DFT results

[GGA-PBE] D022 VAl3 (space group I4/mmm): modulus of rigidity = 99 GPa, Young's modulus E = 233 GPa
[r²SCAN+U] manganese dioxide (MnO2) (space group P42/m): net spin moment = 0.0 μ_B/atom
[r²SCAN] ScPtAl (space group P-6m2): average volume per atom = 18 Å3/atom
[r²SCAN+rVV10] AlO(OH)·H2O (space group P1): ρ = 2.62 g/cm³, decomposition energy (negative if stable) = 65 meV/atom, atomisation energy per atom = 4.62 eV atom⁻¹ [observed: Al(OH)3 (P21/c): cohesive energy 716.42 kcal/mol (enthalpy of atomisation at 298.15 K); Al(OH)3 (hexagonal AH3): density 2.42 g/cm³]
[r²SCAN+rVV10] NaCrI3 (space group Pnma): maximum local moment m_max = 3.79 μ_B, volume magnetization μ_0M = 0.30 T, magnitude of the spin polarization at the Fermi level = 100 %, E(lowest non-FM order) − E(FM) = 30 meV per magnetic atom
[GGA-PBE] ZrSiSb (space group P4/nmm): ΔE_f = -0.6 eV atom⁻¹
[HSE] tetralithium orthosilicate (Li4SiO4) (space group Cmcm): theoretical minimum direct band gap = 7.35 eV, ρ = 2.48 g/cm³, decomposition energy (negative if stable) = -32 meV/atom [observed: Li4SiO4 (P21/m): density 2.391 g/cm³ (ceramic, biphasic sample with nominal 10 mol% Li2TiO3, XRD Rietveld refinement)]
[r²SCAN+rVV10] CsLa2I5 (space group C2/m): net spin moment = 0.0 μ_B/atom
[r²SCAN+U+rVV10 fit to orders] Tl3Fe2Cl9 (space group P-3m1), transition: Néel: Curie-Weiss temperature from energy mapping = -371 K, magnon bandwidth from energy mapping = 28 meV, spin-wave velocity (total-energy mapping) = 11.4 km/s
[r²SCAN] K2BaCrAs2 (space group C2/m): ρ = 3.57 g/cm³, atomisation energy per atom = 2.79 eV atom⁻¹, D(E_F) = 0.339 per eV per atom
[r²SCAN] BaAgNpN3 (space group Cmcm): maximum local moment m_max = 1.27 μ_B, volume magnetization μ_0M = 0.00 T, E(lowest non-FM order) − E(FM) = -20 meV per magnetic atom
[r²SCAN] PdS (space group P42/mmc): ρ = 6.10 g/cm³, decomposition energy (negative if stable) = 8 meV/atom, atomisation energy per atom = 3.99 eV atom⁻¹ [observed: PdS (B34, P42/m): density 6.6 g/cm³; PdS (P42/m): cohesive energy 3.8 eV per atom]
[GGA-PBE] Tl3NbS4 (space group I-43m): average volume per atom = 30 Å3/atom
[r²SCAN] potassium chromate(VI) (K2CrO4) (space group P-3m1) (remark: the crystal is unstable): decomposition energy per O2 released = 4.58 eV per molecule
[r²SCAN] LiLuPb (space group P63mc): modulus of rigidity = 45.8 GPa, Young's modulus E = 108 GPa
[HSE] Mg3WN4 (space group Pmn21): theoretical bandgap energy = 4.8 eV
[r²SCAN] Rb4Au7Sn2 (space group R-3m): ΔE_f = -0.4 eV atom⁻¹
[r²SCAN+rVV10] Ag2NiBr6 (space group R-3), no spin: ρ = 5.66 g/cm³, atomisation energy per atom = 2.60 eV atom⁻¹
[r²SCAN+U] RbCoO2 (space group I-42d): net spin moment = 0.0 μ_B/atom
[GGA-PBEsol] HfRe2 (space group P63/mmc): net spin moment = 0.0 μ_B/atom
[r²SCAN] calcium carbonate (CaCO3) (space group P21/c): compression modulus = 66 GPa [observed: CaCO3 (R-3c): bulk modulus 67 GPa (powder, synchrotron X-ray diffraction to 1.75 GPa)]
[r²SCAN] NaMgI3 (space group C2/m): average volume per atom = 40 Å3/atom
[HSEsol] CuBeP (space group P4/nmm): ΔE_f = -0.3 eV atom⁻¹
[r²SCAN+U] LiVO2 (space group C2/m): ρ = 4.17 g/cm³ [observed: LiVO2 (R-3m): density 4.4 g/cm³]